First-principles data

Within DFT-LDA, WMoGeSi3 (space group P4mm) (+2.25% (001) biaxial strain) is found to have a theoretical band gap of 0.0 eV. Pd2Al (space group P63/mmc) (at the lattice parameters of Pd2Pb) was studied in HSE06 hybrid DFT, where its theoretical band gap equals 0.0 eV. ilmenite CdSnO3 (space group R-3) was studied in GW (G0W0@HSE06), where its theoretical band gap equals 3.1 eV. Experimentally, it has a band gap of 3.07 eV (ilmenite). Within DFT (PBEsol), Zr3NbCN3 (space group P4/mmm) is found to have a theoretical band gap of 0.0 eV. C6H9FO4 (space group P212121) was studied in DFT-LDA, where its theoretical band gap equals 3.9 eV. Sr3Ca5Ni2S12 (space group R32) was studied in HSE06 hybrid DFT, where its theoretical band gap equals 1.1 eV. Within HSE06 hybrid DFT, Cd3SnSe2Te2 (space group R3m) is found to have a theoretical band gap of 0.0 eV. KAlSnPbO6 (space group R3) was studied in HSE06 hybrid DFT, where its theoretical band gap equals 1.6 eV. Ti2Sn3S6Se4 (space group P3m1) was studied in GLLB-SC, where its theoretical band gap equals 0.6 eV. Au2CdSiS3Te (space group Cm) was studied in DFT-LDA, where its theoretical band gap equals 0.3 eV. La2YScO6 (space group P-6m2) (uniaxial [0001] strain of -1%) was studied in rSCAN, where its theoretical band gap equals 2.1 eV. Within HSE06 hybrid DFT, CsKMnCl4Br2 (space group I-4m2) is found to have a theoretical band gap of 1.5 eV. parawollastonite-type cadmium metasilicate (uniaxial [010] strain of -2%) was studied in HSEsol, where its theoretical band gap equals 4.3 eV. In experiments on unstrained CdSiO3 (P21/c), the band gap is 5.1 eV (powder, 10 K, synchrotron UV-VUV luminescence excitation edge). Within WC, Mn2Au3 (space group I4/mmm) is found to have a theoretical band gap of 0.0 eV. SiGe (space group P-3m1) was studied in evGW@r²SCAN, where its theoretical band gap equals 1.1 eV. As measured, Si0.5Ge0.5 (alloy, amorphous) has an optical gap of 1.43 eV (film, hydrogenated a-Si,Ge:H, about 50 at.% Ge, magnetron sputtered, Tauc plot). Sr2ZrSnO6 (space group P21/c) was studied in HSE06 hybrid DFT, where its theoretical band gap equals 5.9 eV. Within r²SCAN+rVV10, AlBN2 (space group P-6m2) is found to have a theoretical band gap of 2.3 eV. Within HSE06 hybrid DFT, PdAuAl2 (space group P4/mmm) is found to have a theoretical band gap of 0.0 eV. Within GLLB-SC, CsO2Cl (space group Cmcm) ((100) biaxial strain, ε∥ = +3%, ε⊥ = 0) is found to have a theoretical band gap of 5.2 eV. PbHgSe2 (space group P4/mmm) (at the lattice parameters of PbHgTe2) was studied in HSE06 hybrid DFT, where its theoretical band gap equals 0.0 eV. HfTi2PdNi3P4 (space group Pm) was studied in HSE06 hybrid DFT, where its theoretical band gap equals 0.0 eV. wurtzite zinc telluride (space group P63mc) was studied in DFT (PBEsol), where its theoretical band gap equals 1.3 eV. In the lab, ZnTe (P63mc) shows a band gap of 2.3 eV (nanostructure, micro-photoluminescence of single nanowires at room temperature). TiCoPtAl (space group P4222) was studied in HSE06 hybrid DFT, where its theoretical band gap equals 0.0 eV. TaSe2 (space group R-3m) (-0.8% biaxial strain in the (0001) plane) was studied in optB88-vdW, where its theoretical band gap equals 0.0 eV. In experiments on unstrained TaSe2 (phase not stated), the band gap is 0 eV (a metal, no gap).